r²SCAN predicts that Ba4GeBr4 [P-1] has a cell volume per atom of 44 Å³ per atom.

r²SCAN predicts that MgCd4BeS3Te3 [Cm] has a cell volume per atom of 27 Å³ per atom.

GGA-PBEsol gives Au2In2SnBi [Cm, monoclinic] a cell volume per atom of 25 Å³ per atom.

r²SCAN predicts that La2Cr2CSi2 [I4/mmm, tetragonal] has a cell volume per atom of 19 Å³ per atom.

GGA-PBEsol gives rock-salt indium antimonide [Fm-3m, cubic] a cell volume per atom of 27 Å³ per atom. As measured, InSb (F-43m) has a volume of 33.98 Å³/atom (diffraction).

rigid-ion Morse (force field) gives silica [P2_12_12_1, orthorhombic] a cell volume per atom of 13 Å³ per atom. When it is measured, the volume is 15.57 Å³/atom (diffraction).

GGA-PBEsol predicts that AuCuIn2Te4 [Fmm2, orthorhombic] has a cell volume per atom of 31 Å³ per atom.

SevenNet-0 (machine-learned potential) predicts that ordered In0.5Ga0.5O [R-3m, rhombohedral] has a cell volume per atom of 14 Å³ per atom.